Simulation summary

formula; symmetry; case; functional; remark; CBM effective mass [mₑ]; experiment
Cu2HPSe4; P1, No. 1; on the lattice of Cu2HPS4; GGA-PBEsol; -; 0.64; -
InAlBP3; Imm2; -; EV93; -; 0.43; -
C14H12O8S4; P-1; +0.5% uniaxial strain along [001]; r²SCAN+D4; -; 3.17; -
AcLaBa2O4Br2; Amm2, No. 38; -; r²SCAN+rVV10; -; 0.49; -
SnHf2GeO8; Pmmm, No. 47; -; GGA-PBEsol; -; 0.36; -
CS14; R-3m, No. 166; -; r²SCAN+rVV10; -; 0.67; -
CuAg4Cl5; R3m, No. 160; +1.6% biaxial strain in the (0001) plane; GFN1-xTB (tight binding); -; 0.81; -
Ca2Cs2AsSb; P4mm, No. 99; on the lattice of Cs2Sr2AsSb; HSE; -; 0.22; -
Hg2Cs2Br2I3Cl; Pm, No. 6; +1.6% uniaxial strain along [001], other dimensions held; GGA-PBEsol; -; 0.54; -
Si2HCl5; P21/c, No. 14; at 1.5 GPa; r²SCAN+D3(BJ); doubtful; 2.16; -
montroydite (HgO); Pnma; -1.6% biaxial strain in the (010) plane; rev-vdW-DF2; -; 0.85; -
HgMg4Se5; R-3m, No. 166; -; BLYP; -; 0.28; -
CaGeS2O8; R-3m; -; SCAN; -; 0.93; -
CsICl6; R-3, No. 148; -; r²SCAN; doubtful; 1.32; -
anti-La2O3-type magnesium nitride; -; +3% biaxial strain in the (11-20) plane; GGA-PBEsol; -; 0.15; -
Lu2S3 (lutetium sulfide); Pnma, No. 62; -2% uniaxial strain along [001]; GGA-PBEsol; -; 0.38; -
n = 2 Ruddlesden–Popper Hf2Ba3S7; -; +3.6% shear strain between [110] and [001]; GGA-PBEsol; -; 0.23; -
ZrK2I4Br2; I4/m, No. 87; -; r²SCAN; doubtful; 1.36; -
Bi2WO6 (bismuth tungstate); Aea2, No. 41; -3% biaxial strain in the (001) plane; r²SCAN; doubtful; 1.33; -
Bi2O2Se; I4/mmm; +1.5% uniaxial strain along [100], other dimensions held; r²SCAN; doubtful: the result may have an error that comes from the set-up or the analysis; 0.18; unstrained Bi2O2Se (I4/mmm): electron mass = 0.37 m_e (along c)
C3H6N10O3; P1; at 8 GPa; optB88-vdW; doubtful; 4.58; -
ScCuMg2Se4; I-4, No. 82; at 6 GPa; GGA-PBEsol; doubtful; 0.82; -
K2LiGaF6; Fm-3m; at 2.5 GPa; vdW-DF3-opt2; -; 0.70; -
C6H4Br2S; P21/c, No. 14; -; rVV10; doubtful; 6.15; -
fcc Ar; Fm-3m; at 6 GPa; rVV10; -; 0.45; Ar (solid, Fm-3m) at ambient pressure: electron mass = 0.5 m_e (from Wannier series of Xe impurity, impurity exciton spectra)
CSe2 (carbon diselenide); Pnma, No. 62; -; r²SCAN+rVV10; doubtful; 1.41; -
AuScSr2O6; Fm-3m, No. 225; at 6 GPa; GGA-PBEsol; doubtful; 0.51; -
calcite-type iron borate; R-3c, No. 167; -2% uniaxial strain along [0001]; r²SCAN; doubtful; 3.81; -
PbSnO3 (lead metastannate); Pm-3m, No. 221; on the lattice of PbTiO3; r²SCAN; -; 0.30; -
AlCd2AgS4; I-42m, No. 121; -; GGA-PBEsol; -; 0.16; -
InO (indium monoxide); Immm, No. 71; -; mBJ; -; 0.23; -
CdPb4S2Se3; R-3m, No. 166; -; LDA; -; 0.12; -